First-principles data

[PBE] B1 LaN: volume per atom = 18.7 Å3/atom [lab value: volume = 18.30 Å³/atom (diffraction)]
[PET-MAD-S 1.6 (machine-learned potential)] Au4NF (P-43m), at 2.5 GPa: volume per atom = 18.2 Å3/atom